compound	space group	case	lab value	theory	remark	result
As1 Na1 Sr1	P-62m, #189	-	a = 7.829, c = 4.585 Å (diffraction)	GGA-PBEsol	-	lattice constant a 7.774 Å; cell parameter along the c axis 4.556 Å
Li8 O1 S3	Pm-3m, #221	-	-	GGA-PBE	-	⟨ε∞⟩ 3.787
Ag1 Cu3 Li4 S4	I-42m, #121	-	-	GGA-PBEsol	-	cell volume per atom 15 Å3/atom
Ge1 N4 Si1 Sn1	Cm, #8	-	-	r2SCAN+rVV10	doubtful	hole effective mass (harmonic mean over directions) 0.983 mₑ
Mo3 S5 Se1	-	two-dimensional crystal	-	Stillinger-Weber (force field)	-	mean in-plane stiffness (2D Young's modulus) 97.20 N/m
Co2 Si2 Ti1 V1	Pmn2_1, #31	neutral titanium on the vanadium site (Ti_V), 24-atom supercell	-	PW91	-	density of states within about 0.4 eV of the Fermi energy 0.785 states/eV per atom
4H-PbI2	P63mc	sheet, 1 layer	-	r2SCAN+D3(BJ)	-	⟨dNN⟩ 3.246 Å; thickness d from the bottommost to the topmost atom 3.765 Å; lattice constant a 4.581 Å
Ca3 Ge1 N1	Pm-3m, #221	-	-	r²SCAN	-	Voigt-Reuss-Hill Poisson ratio ν_VRH 0.224; polycrystalline longitudinal sound velocity 6.093 km/s; vt (polycrystal) 3.636 km/s; elastic-constant Debye temperature TD 427.6 K
Hf4 Ir1 Si8 Ti2 Zr1	Pm, #6	-	-	r2SCAN+SOC	-	density of states within about 0.4 eV of the Fermi energy 0.401 states/eV per atom
Al1 As3 Ga2	Imm2, #44	(010) facet, thickness t = 12.1 Å	-	r2SCAN+D4	-	calculated lowest direct bandgap 1.751 eV
SnGe4	I-4m2	Sb substituting for Ge (site 2 of 5), 6.25% Sb	-	GGA-PBE	-	lattice constant a 4.261 Å; cell parameter along the c axis 30.05 Å; average distance from the dopant site to its 4 nearest neighbors 2.784 Å; volumetric strain based on volume per atom 3.511 %
silver sulfide bromide	R3, #146	arsenic on the sulfur site (As_S), 1/7 substitution	-	r²SCAN	-	lattice constant a 6.781 Å; cell parameter along the c axis 8.450 Å; average distance from the dopant site to its 6 nearest neighbors 2.578 Å; volumetric strain based on volume per atom 0.312 %